MgO (space group P42/mnm)
functional: LDA
elastic stiffness constant C33: 222.5 GPa
elastic stiffness constant C44: 46.24 GPa
VRH Poisson's ratio: 0.364
expt.: MgO (rock salt, Fm-3m): Poisson's ratio 0.182 (298 K, Hill average from single-crystal constants, ultrasonic pulse)

KMgBi (space group P4/nmm)
functional: PW91
elastic stiffness constant C33: 32.11 GPa
elastic stiffness constant C44: 9.74 GPa
VRH Poisson's ratio: 0.241
longitudinal wave velocity of the polycrystalline aggregate: 2.951 km/s
transverse elastic wave velocity in the polycrystal: 1.725 km/s
Debye temperature ΘD from the average sound velocity: 174.9 K
expt.: Debye temperature 212 K (single crystal, calorimetric, T^3 term of heat capacity)